Crystal  Space group  System  Method  Remark  Theoretical min. direct gap [eV]  measured
Si  Ia-3  (001) surface, 6.7 Å film, hydrogen-capped  HSE03  -  1.690  bulk Si (Ia-3): band gap 0.03 eV (far-infrared transmission)
magnesium tin nitride (MgSnN2)  No. 156  (11-20) surface, film thickness 5.1 Å  GGA-PBEsol  -  0.326  bulk MgSnN2 (alloy, Fm-3m): band gap 2.3 eV
zincblende gallium nitride  No. 216  -  HSE06@PBE  -  3.011  band gap 3.23 eV (zincblende, 298 K)
ordered Ge0.5Si0.5O2 (100) surface  No. 65  film thickness 9.2 Å  HSE06@PBE  -  4.228  -
layered hexagonal aluminum nitride (10-10) surface  No. 194  film thickness 11.4 Å  r²SCAN  -  2.363  AlN (F-43m): smallest direct gap 5.93 eV (film, spectroscopic ellipsometry)
K4ZnP2 (11-20) surface  No. 166  film thickness 13.9 Å  HSE06@PBE  -  1.131  -
ordered In0.5Ga0.5N (11-20) surface  No. 160  film thickness 6.8 Å  HSE06@PBE  -  1.769  In0.5Ga0.5N (alloy, wurtzite, P63mc): band gap 1.75 eV (film, 295 K, optical absorption)
SnTiO4  No. 109  -  rVV10  -  1.645  -
alpha-germanium monosulfide  -  -  HSE06@PBE  -  1.799  smallest direct gap 1.6 eV (single crystal, room-temperature absorption)
MgZnSSe  P3m1  (11-20) surface, 12.1 Å film  PBE0@PBE  -  4.047  -
Sn3SeTe2 (11-20) surface  No. 164  film thickness 4.4 Å  GGA-PBEsol  -  1.032  -
GeSc2SeTe3 (010) surface  No. 44  film thickness 5.8 Å  HSE06  -  1.735  -
ZrSSe  P-3m1  sheet, 4 layers  revPBE  doubtful: the gap is so narrow that the bands may be crossed or inverted  0.659  -
B4N3P  No. 166  two-dimensional (2D) nanosheet, 3L  HSE06@PBE  -  4.185  -
O1-nickel dioxide  -  two-dimensional (2D) nanosheet, 2L  HSE06  -  2.820  -
tetragonal silver gallium sulfide (110) surface  -  film thickness 4.1 Å  PBE0@PBE  -  4.479  bulk AgGaS2 (I-42d): band gap 2.73 eV
ilmenite cadmium metastannate (11-20) surface  No. 148  film thickness 8.2 Å  PBE0@PBE  -  3.323  bulk CdSnO3 (ilmenite, R-3): band gap 3.07 eV
BeZn2S3 (11-20) surface  No. 156  film thickness 7.3 Å  HSE06@PBE  -  4.152  -
wurtzite cadmium selenide  No. 186  -  HSE06  -  1.635  band gap 1.74 eV (hexagonal)
BaHCl  P4/nmm  (100) surface, 6.6 Å film  PBE+D3  -  3.590  -
alumina (Al2O3)  No. 58  (010) surface, film thickness 19.4 Å  HSE06@PBE  -  4.960  bulk Al2O3 (sapphire, R-3c): band gap 9.0 eV (300 K)
ordered WS0.5Se1.5  No. 10  two-dimensional (2D) nanosheet, 1-layer-thick film  GGA-PBE  -  1.665  -
ordered Si0.5Ge0.5 (100) surface  No. 44  hydrogen-terminated film, 3.9 Å thick  GGA-PBEsol  -  2.021  -
hafnium germanate (HfGeO4)  No. 13  (001) surface, film thickness 9.9 Å  HSEsol  -  4.289  -
Li2PdO2  No. 71  -  HSE06@PBE  -  3.575  -
Na4ZrCO6 (100) surface  No. 5  film thickness 14.0 Å  HSE06@PBE  -  4.596  -
InAl2Sb3  No. 156  -  AM05  -  0.518  -
orthorhombic thallium iodide  -  two-dimensional (2D) nanosheet, 1-layer-thick film  LDA  -  2.669  bulk TlI (Cmcm): band gap 2.87 eV (single crystal, 2 K, polarised reflectance)
copper(I) iodide (CuI)  No. 156  two-dimensional (2D) nanosheet, 1-layer-thick film  HSE06  -  3.305  bulk CuI (F-43m): band gap 3.0 eV (approximate)
Ge3SSeTe  Cm  (010) surface, 4.0 Å film  HSE06@PBE  -  1.716  -
Ge2SeTe  Cm  (010) surface, 12.1 Å film  HSE06@PBE  -  1.290  -
chalcopyrite cadmium germanium arsenide (110) surface  -  film thickness 6.3 Å  HSE06+D3(BJ)  -  1.065  bulk CdGeAs2 (I-42d): band gap 0.57 eV